First-principles data

| Compound | Space group | Case | Theory | Remark | Result | lab value |
|---|---|---|---|---|---|---|
| Cu2Y2TeSe3 | Cm | - | HSE | - | calculated smallest direct band-gap energy Eg,dir 1.82 eV; mass per unit volume 5.67 g/cm^3 | - |
| Bi2AgNaO4 | C2 | - | HSE | - | calculated smallest direct band-gap energy Eg,dir 1.79 eV | - |
| OsMgSr2O6 | I4/m | - | HSE | - | calculated smallest direct band-gap energy Eg,dir 0.91 eV; mass per unit volume 6.61 g/cm^3 | - |
| In2AgNaTe4 | I-4 | - | HSE | - | calculated smallest direct band-gap energy Eg,dir 1.48 eV | - |
| V2LaSrO6 | P1 | - | r2SCAN+U | - | calculated smallest direct band-gap energy Eg,dir 0.75 eV | - |
| TlSe-type InKS2 | - | - | HSE | - | calculated smallest direct band-gap energy Eg,dir 3.29 eV; mass per unit volume 3.47 g/cm^3; decomposition energy (negative if stable) 38 meV/atom | - |
| Na2Ni3O6 | C2/m | - | r2SCAN+rVV10 | - | calculated smallest direct band-gap energy Eg,dir 0.61 eV | - |
| Al2KS2I3 | P-1 | no spin | GGA-PBE | - | calculated smallest direct band-gap energy Eg,dir 3.47 eV | - |
| MnCuYBaO5 | P4/nmm | - | HSE | - | calculated smallest direct band-gap energy Eg,dir 1.82 eV; mass per unit volume 6.20 g/cm^3 | - |
| MnNaF4 | I4_1md | - | HSE | - | calculated smallest direct band-gap energy Eg,dir 4.42 eV | - |
| monoclinic TlGaS2 | C2/c | - | HSEsol | - | calculated smallest direct band-gap energy Eg,dir 2.30 eV; calculated band gap in the presence of spin-orbit coupling 1.97 eV; mass per unit volume 5.73 g/cm^3; decomposition energy (negative if stable) -38 meV/atom | smallest direct gap 2.62 eV (monoclinic, single crystal, low temperature, exciton peak plus estimated exciton binding energy, exciton absorption), band gap 2.46 eV (monoclinic layered, 300 K), density 5.72 g/cm³ (single crystal, 293 K) |
| RhSbO4 | I4_1md | - | r2SCANh | - | calculated smallest direct band-gap energy Eg,dir 1.97 eV; mass per unit volume 7.24 g/cm^3 | - |
| SnBiBaCsTe5 | Cmc2_1 | - | HSE | - | calculated smallest direct band-gap energy Eg,dir 0.48 eV | - |
| CrFeY2O6 | P2_1/c | - | r2SCAN+U | - | calculated smallest direct band-gap energy Eg,dir 1.96 eV | - |
| LuCs3Cl6 | I4/m | - | HSE | - | calculated smallest direct band-gap energy Eg,dir 6.49 eV | - |
| TiK3Cl2F4 | Pmna | - | r2SCAN+U | - | calculated smallest direct band-gap energy Eg,dir 2.34 eV | - |
| palmierite-type V2Pb3O8 | - | - | HSE | - | calculated smallest direct band-gap energy Eg,dir 4.36 eV | - |
| Y(CO3)(OH)·H2O | Cmc2_1 | - | HSE | - | calculated smallest direct band-gap energy Eg,dir 7.04 eV | - |
| AuLaGe | P2_13 | - | r²SCAN | - | calculated smallest direct band-gap energy Eg,dir 0.40 eV | - |
| KIOF4 | P1 | - | HSE | - | calculated smallest direct band-gap energy Eg,dir 6.80 eV | - |
| CsErCdTe3 | Cmcm | - | GGA-PBE | 4f levels left out | calculated smallest direct band-gap energy Eg,dir 1.56 eV | - |
| TaNbS2Cl6 | Cc | - | HSE | - | calculated smallest direct band-gap energy Eg,dir 2.04 eV | - |
| Hf2LaRbO6 | Pmc2_1 | - | HSE | - | calculated smallest direct band-gap energy Eg,dir 5.40 eV | - |
| Cu2KF5 | Pmc2_1 | - | r²SCAN | - | calculated smallest direct band-gap energy Eg,dir 1.65 eV | - |
| YMoO4 | I41/a | - | r2SCANh | - | calculated smallest direct band-gap energy Eg,dir 1.41 eV; mass per unit volume 5.59 g/cm^3; decomposition energy (negative if stable) 17 meV/atom | - |
| PdKAs3 | Cmcm | - | HSEsol | - | calculated smallest direct band-gap energy Eg,dir 0.81 eV; mass per unit volume 3.77 g/cm^3; decomposition energy (negative if stable) 191 meV/atom | - |
| Mn2Ge5O12 | P-1 | - | r2SCAN+U+rVV10 | - | calculated smallest direct band-gap energy Eg,dir 2.53 eV | - |
| KCsF2 | Fd-3m | - | HSE | - | calculated smallest direct band-gap energy Eg,dir 7.47 eV | - |
| CuMgAs | P4/nmm | - | HSE | - | calculated smallest direct band-gap energy Eg,dir 0.36 eV; mass per unit volume 5.43 g/cm^3 | - |
| Na2KBrF2 | P4/mmm | - | r²SCAN | - | calculated smallest direct band-gap energy Eg,dir 5.16 eV | - |
| BeCaK2F6 | Fm-3m | - | HSE | - | calculated smallest direct band-gap energy Eg,dir 9.61 eV | - |
| NbSiBr7Cl | C2/m | - | HSE | - | calculated smallest direct band-gap energy Eg,dir 2.03 eV | - |